First-principles data

Calculations on MoSTe in R3m with r²SCAN+rVV10 yield a cell volume per atom of 22 A^3/atom. Calculations on BC8 C with DFT (PBE) yield a cell volume per atom of 6 A^3/atom. Experiment gives C (Fd-3m) a volume of 5.67 Å³/atom (293 K, diffraction). With DFT (PBEsol), we obtain for BC2N in P222_1 a cell volume per atom of 6 A^3/atom. With MEAM (force field), we obtain for NiPt in R-3m a cell volume per atom of 13 A^3/atom.